Computed values

When WCrFe4 (P-3m1) is calculated with GGA-PBE, the net magnetic moment μ is 0.4 μ_B/atom. When Mn4Co8Ga3Ge (R-3m, rhombohedral) is calculated with GGA-PBE, the net magnetic moment μ is 1.1 μ_B/atom. When a 2D sheet of NdLaBr4 is calculated with GGA-PBEsol, the net magnetic moment μ is 0.7 μ_B/atom. We ran GGA-PBEsol on CeLaH4 (R-3m, rhombohedral) and found that its net magnetic moment μ is 0.1 μ_B/atom. When ReMnPt4Ga2 (R-3m, rhombohedral) is calculated with GGA-PBEsol (remark: doubtful), the net magnetic moment μ is 0.6 μ_B/atom. We ran GGA-PBE on ScTiAl2O6 (R3, rhombohedral) and found that its net magnetic moment μ is 0.1 μ_B/atom. We ran GGA-PBEsol on CuCdZnO3 (P3m1, trigonal) and found that its net magnetic moment μ is 0.1 μ_B/atom. When Fe3Co2Mn (Cmmm, orthorhombic) is calculated with revPBE, the net magnetic moment μ is 2.1 μ_B/atom. We ran GGA-PBE on PbRuO3Se (Amm2, orthorhombic) and found that its net magnetic moment μ is 0.2 μ_B/atom. We ran RPBE on MnFePd6 (P4/mmm, tetragonal) (in the MnFeNi6 lattice) and found that its net magnetic moment μ is 1.0 μ_B/atom. We ran PBE+U on Li4Ti5V3O16 (Cm, monoclinic) and found that its net magnetic moment μ is 0.2 μ_B/atom. We ran PBE+U on LaMnGe2O7 (Cmme, orthorhombic) and found that its net magnetic moment μ is 0.0 μ_B/atom. When Cs2MoCl3Br3 (R3m) is calculated with AM05, the net magnetic moment μ is 0.2 μ_B/atom. We ran LDA on Co2Cu2InAl (P-6m2, hexagonal) and found that its net magnetic moment μ is 0.3 μ_B/atom. When CrTi3ZrN5 (I4mm, tetragonal) is calculated with r2SCAN+rVV10, the net magnetic moment μ is 0.2 μ_B/atom. When CoZnSe2 (Cm, monoclinic) is calculated with GGA-PBE, the net magnetic moment μ is 0.0 μ_B/atom. We ran GGA-PBEsol on spinel cobalt chromite (Fd-3m, cubic) and found that its net magnetic moment μ is 1.3 μ_B/atom. As measured, CoCr2O4 (Fd-3m) has a saturation moment per atom of 0.0257 μB (spinel, 4 K). When Ti2CrFeO6 (P1, triclinic) is calculated with PBE+U, the net magnetic moment μ is 0.0 μ_B/atom. When Sr4Fe6SbO12 (Fmm2, orthorhombic) is calculated with r²SCAN, the net magnetic moment μ is 0.0 μ_B/atom. When Fe3Ni2 (C2/m, monoclinic) ([001] axis strained uniaxially by -2.25%) is calculated with GGA-PBE, the net magnetic moment μ is 1.8 μ_B/atom. As measured, unstrained Fe0.6Ni0.4 (alloy, Fm-3m) has a saturation moment per atom of 1.78 μB (magnetisation). We ran optB86b-vdW on CrHf4NbN6 (P-3m1, trigonal) and found that its net magnetic moment μ is 0.2 μ_B/atom. We ran r²SCAN on IrCo2 (P-3m1) (+1.2% uniaxial strain along [0001]) (remark: not the ground state) and found that its net magnetic moment μ is 1.4 μ_B/atom. We ran r²SCAN on CrMnTe2 (Pmma, orthorhombic) (initial space group: Pmma) (remark: doubtful: it relaxed to a cell whose proportions differ from the given one's by over 8%) and found that its net magnetic moment μ is 2.2 μ_B/atom. When CoMo (Pm-3m, cubic) is calculated with optB88-vdW, the net magnetic moment μ is 1.0 μ_B/atom.